{"formula": "Rb3TaO4", "sg": "P-1", "xc": "r2SCAN+rVV10", "atomic volume [Å³/atom]": 21.6}
{"formula": "NaTmPb2", "sg": "P4/mmm, #123", "xc": "r²SCAN", "atomic volume [Å³/atom]": 27.9}
{"formula": "YbPtZn", "sg": "Pnma", "xc": "r²SCAN", "atomic volume [Å³/atom]": 19.1}
{"formula": "LiSrBi2Br", "sg": "I4/mmm", "xc": "r2SCAN+rVV10", "atomic volume [Å³/atom]": 28.8}
{"formula": "CsIn2Bi2", "sg": "I4/mmm", "xc": "r2SCAN+rVV10", "atomic volume [Å³/atom]": 38.0}
{"formula": "Ba2CdWO6", "sg": "I4/m", "xc": "HSE06", "atomic volume [Å³/atom]": 14.6}
{"formula": "LiCd2BrCl4", "sg": "R3m, #160", "xc": "r2SCAN+D4", "atomic volume [Å³/atom]": 25.1}
{"formula": "inverse perovskite Ba3PbO", "experiment": "volume = 32.54 Å³/atom (diffraction)", "xc": "r2SCAN+rVV10", "atomic volume [Å³/atom]": 32.4}
{"formula": "LaCuSb2", "sg": "Cmcm, #63", "xc": "r2SCAN+rVV10", "atomic volume [Å³/atom]": 24.7}
{"formula": "HoNiP2", "sg": "I-4m2, #119", "xc": "r²SCAN", "atomic volume [Å³/atom]": 16.3}
{"formula": "θ-CuGa2", "experiment": "volume = 15.59 Å³/atom (diffraction)", "xc": "r²SCAN", "atomic volume [Å³/atom]": 15.2}
{"formula": "TiIrGa", "sg": "P6_3/mmc, #194", "xc": "r2SCAN+rVV10", "atomic volume [Å³/atom]": 14.6}
{"formula": "TaNbN2Cl2", "sg": "P2_1/m, #11", "xc": "r2SCAN+rVV10", "atomic volume [Å³/atom]": 17.4}
{"formula": "chalcopyrite CuBSe2", "xc": "r2SCAN+rVV10", "atomic volume [Å³/atom]": 16.7}
{"formula": "Be2SiS4", "sg": "Pmn21", "xc": "r²SCAN", "atomic volume [Å³/atom]": 17.3}
{"formula": "Cs2YInCl6", "sg": "Fm-3m, #225", "xc": "r2SCAN+rVV10", "atomic volume [Å³/atom]": 35.1}
{"formula": "LiSb5S8", "sg": "P-1, #2", "xc": "r2SCAN+rVV10", "atomic volume [Å³/atom]": 24.2}
{"formula": "rutile GeO2", "sg": "P42/mnm", "experiment": "volume = 9.20 Å³/atom (diffraction)", "xc": "HSE06", "atomic volume [Å³/atom]": 9.3}
{"formula": "ScRhPdSn", "sg": "F-43m, #216", "xc": "r²SCAN", "atomic volume [Å³/atom]": 16.9}
{"formula": "Ge2Sb2Se3S2", "sg": "P-3m1, #164", "xc": "optB86b-vdW", "atomic volume [Å³/atom]": 24.0}
{"formula": "ScMg6AlB4", "sg": "P-6m2, #187", "xc": "r²SCAN", "atomic volume [Å³/atom]": 15.6}
{"formula": "SrZrO3", "sg": "R-3c, #167", "experiment": "SrZrO3 (Pnma): volume = 13.79 Å³/atom (diffraction)", "xc": "r²SCAN", "atomic volume [Å³/atom]": 13.9}
{"formula": "CdGa2Te4", "sg": "I-42m, #121", "experiment": "CdGa2Te4 (I-4): volume = 31.32 Å³/atom (diffraction)", "xc": "r2SCAN+rVV10", "atomic volume [Å³/atom]": 31.7}
{"formula": "MgZn2P2", "sg": "Pmn2_1, #31", "xc": "r²SCAN", "atomic volume [Å³/atom]": 19.5}
{"formula": "AcBiTe", "sg": "I4/mmm, #139", "xc": "r²SCAN", "atomic volume [Å³/atom]": 35.7}
{"formula": "PtAu2Al6", "sg": "Immm, #71", "xc": "r²SCAN", "atomic volume [Å³/atom]": 17.8}
{"formula": "NbTe4I", "sg": "P-1, #2", "xc": "r2SCAN+D4", "atomic volume [Å³/atom]": 33.3}
{"formula": "CaZn(AsO4)(OH)", "sg": "P2_12_12_1, #19", "experiment": "volume = 11.19 Å³/atom (diffraction)", "xc": "r2SCAN+rVV10", "atomic volume [Å³/atom]": 11.0}
{"formula": "K3H5P4O14", "sg": "C2/c, #15", "experiment": "volume = 12.66 Å³/atom (diffraction)", "xc": "r²SCAN", "atomic volume [Å³/atom]": 12.6}
{"formula": "La4Pb3", "sg": "I-43d", "experiment": "volume = 33.81 Å³/atom (diffraction)", "xc": "r²SCAN", "atomic volume [Å³/atom]": 34.9}
{"formula": "Na2PbSnF6", "sg": "R3", "xc": "GGA-PBEsol", "atomic volume [Å³/atom]": 16.1}
{"formula": "ScCl2F", "sg": "Immm, #71", "xc": "r2SCAN+rVV10", "atomic volume [Å³/atom]": 21.5}